Compound & Space group & System & Theory & Remark & Result & experiment \\
\hline
orthorhombic AgInS2 & - & - & MACE-MPA-0 (machine-learned potential) & - & volume per atom 25.5 Å3/atom & volume = 24.22 Å³/atom (diffraction) \\
BiSbTe3 & No. 11 & 2D form, 2 layers & HSE06@PBE & - & computed direct band gap 0.870 eV & - \\
4H-SnS2 & P63mc & - & revPBE+D3(BJ) & - & volume per atom 21.7 Å3/atom & - \\
Li3Al2GaO6(010) surface & No. 12 & 12.8 Å film & DFT (PBE) & - & valence band maximum below the vacuum level 5.97 eV & - \\
zinc-blende InSb & No. 216 & neutral V_In defect, 32-atom cell, In-rich & DFT (PBE) & doubtful & formation energy 1.99 eV & - \\
rhombohedral LaGaO3(11-20) surface & No. 167 & 5.5 Å film & revPBE+D3(BJ) & - & valence band maximum below the vacuum level 5.65 eV & - \\
rock-salt MgS(110) surface & No. 225 & 14.6 Å film & DFT (PBEsol) & - & CBM depth below vacuum 3.32 eV & - \\
24H-CdI2 & P3m1 & - & CHGNet 0.3.0+D3(BJ) (machine-learned potential) & - & volume per atom 35.8 Å3/atom & volume = 35.47 Å³/atom (diffraction) \\
monoclinic NaOH & - & neutral O_i defect, 24-atom cell & HSE06@PBE & - & computed largest spacing between adjacent energy levels near the Fermi level 2.610 eV; computed energy separation between the highest filled and lowest empty states 1.386 eV; net spin magnetic moment per cell 2 μB; largest on-site spin moment 0.649 μB & - \\
LaZn3Si2 & No. 191 & neutral V_La defect, 36-atom cell & DFT (PBEsol) & - & average nearest-neighbor outward relaxation at the defect site 0.011 Å; largest displacement magnitude among host-lattice atoms 0.322 Å & - \\
ordered Hf0.5Zr0.5SiO4 & No. 8 & Nb_Si defect (site 1 of 2), 1 in 6 & DFT (PBEsol) & - & computed largest spacing between adjacent energy levels near the Fermi level 3.175 eV; computed energy separation between the highest filled and lowest empty states 0.481 eV & - \\
LuS(10-10) surface & No. 194 & 15.7 Å film & r2SCAN meta-GGA & - & surface energy γ 0.96 J/m2 & - \\
ordered Hf0.5Ti0.5O2(100) surface & No. 4 & 4.9 Å film & HSE06 hybrid DFT & - & computed bandgap 4.20 eV & Hf0.5Ti0.5O2 (orthorhombic, Pbcn): optical gap = 3.42 eV (film, annealed, indirect allowed transition, XPS Hf:Ti 0.38:0.62, optical absorption) \\
SnCSi6 & No. 160 & Al_C defect, 1 in 4 & DFT (PBE) & doubtful & N(E) within ~0.4 eV of EF 0.152 states/eV per atom & - \\
MoSeTe & No. 164 & - & HSE06@PBE & - & computed bandgap 0.89 eV & - \\
In3AlGa2N6 & No. 8 & - & DFT (PBEsol) & - & K0 157 GPa & - \\